Simulation summary

murdochite-type Ni₆MnO₈ / r²SCAN+U+rVV10 / E_form -1.36 eV/atom
Fe₃Ni [Fm3̄m, No. 225] / DFT-r2SCAN / ρ_calc 8.12 g/cm³ / E_compound − E_competing phases 27 meV atom⁻¹ / cohesive energy Ec 4.70 eV/atom / density of states at the Fermi level 0.69 per eV per atom
Ga [R-3m], no spin / DFT-HSE06 / average volume per atom 22.1 Å3/atom; vs experimental value: Ga (Cmcm): volume 18.63 Å³/atom (220 K, diffraction)
TiTaO₄ [Cmmm, No. 65] / r²SCAN+U / total magnetic moment per atom 0.00 Bohr magnetons per atom
CsCuPTe2Se [P21/c] / DFT-r2SCAN / ρ_calc 4.72 g/cm³ / E_compound − E_competing phases 51 meV atom⁻¹ / cohesive energy Ec 2.98 eV/atom
Ti₂RuO₆ [P4₂/mnm, No. 136] / r²SCAN, with HSE06's ε∞ / static dielectric constant κ 102.6
SbAsTe₃ [C2/m, No. 12], temperature: 600, carriers: electrons, doping: 19 / phonons at Γ and the response to a field (r²SCAN+rVV10) / ε_static as supplied to AMSET 99.8 / effective polar-mode energy Epo 15 meV
Si₄B₃₀As₄P [P1̄, No. 2] / r²SCAN+rVV10 / average volume per atom 10.4 Å3/atom